Task: estimate the evGW0@r2SCAN result for Ca2MnI6 (P-31m) (at 0.5 GPa).
Answer: theoretical band gap 5.0 eV

Task: estimate the hybrid DFT (HSE06) result for BiYLa2O4Te2 (Amm2) ([010] axis strained by -3%, remaining dimensions unchanged).
Answer: theoretical band gap 1.8 eV

Q: What does HSE06+D3 give for TeSe (P1) ([100] axis strained uniaxially by -1%)?
A: The theoretical band gap is 1.4 eV.
Experimentally, unstrained Se0.5Te0.5 (alloy, P3121) has an optical gap of 0.75 eV (approximate, nominal composition, optical absorption).

Task: estimate the hybrid DFT (HSE06) result for Ca2OF2 (P-3m1).
Answer: theoretical band gap 6.6 eV

Q: What does optB88-vdW give for Sc2SbS (Pmmn)?
A: The theoretical band gap is 0.0 eV.

Task: estimate the LAK result for PdLaLi (P-62m).
Answer: theoretical band gap 0.0 eV

Task: estimate the HSEsol result for In2Ga2La2O (I4/mmm).
Answer: theoretical band gap 0.0 eV

Task: estimate the N12 result for Cd2CuV (P4/mmm) (cell parameters taken from VCuGa2).
Answer: theoretical band gap 0.0 eV

Task: estimate the rVV10 result for beta-indium(II) selenide (initial symmetry P63/mmc).
Answer: theoretical band gap 0.0 eV
When InSe (P63/mmc) is measured, the band gap is 1.34 eV (12 K, photoluminescence).

Q: What does revTPSS give for ordered Hf0.25Ti0.75O2 (C2/m)?
A: The theoretical band gap is 2.1 eV.

Task: estimate the hybrid DFT (HSE06) result for Ga4AuSb (R-3m).
Answer: theoretical band gap 0.0 eV

Task: estimate the mBJ result for Nb3KRb2O9 (P3m1).
Answer: theoretical band gap 3.5 eV